1. Ni₃Al (Fm3̄m, cubic): EAM (force field) volume 12.3 Å³ per atom
2. TiRuSi (P6̄2m, hexagonal): r²SCAN volume 14.2 Å³ per atom [observed: TiRuSi (Ima2): volume = 14.16 Å³/atom (diffraction)]
3. Mg₅S₃Se₂ (Cm, monoclinic), -1.2% biaxial strain in the (001) plane: LDA volume 23.1 Å³ per atom
4. SiO₂ (C2, monoclinic), -0.8% biaxial strain in the (010) plane: Tersoff (force field) volume 15.8 Å³ per atom [observed: unstrained SiO2 (P3121): volume = 12.58 Å³/atom (diffraction)]
5. SrZnO₂ (Pnma, orthorhombic), at 8 GPa: rigid-ion Morse (force field) volume 12.8 Å³ per atom [observed: SrZnO2 (Pnma) at ambient pressure: volume = 13.90 Å³/atom (diffraction)]
6. PtCoSi (F-43m): HSE06 volume 13.4 Å³ per atom
7. rutile GeO₂ (P4₂/mnm, tetragonal), +2% uniaxial strain along [110]: r2SCAN+D3(BJ) volume 9.4 Å³ per atom [observed: unstrained GeO2 (P42/mnm): volume = 9.20 Å³/atom (diffraction)]
8. Mg₂Zn₂S₃Te (P3m1, trigonal): SCAN+rVV10 volume 23.0 Å³ per atom